Simulation summary

cubic LAO (space group Pm3̄m), +1.6% (001) biaxial strain, out-of-plane dimension fixed by HSE06@PBE => theoretical bandgap energy 5.00 eV; vs experiment: unstrained LaAlO3 (amorphous): band gap = 5.6 eV
orthorhombic InB₃N₃As (space group Pmm2) by HSE06@PBE => theoretical bandgap energy 1.62 eV
trigonal ordered Cd₀.₂₅Zn₀.₇₅S (space group P3m1) by HSE06@PBE => theoretical bandgap energy 2.51 eV; vs experiment: Cd0.25Zn0.75S (alloy, P63mc): band gap = 3.2 eV (film, optical absorption)
tetragonal tungsten triselenide (space group P4/nmm) by DFT-LDA => theoretical bandgap energy 0.00 eV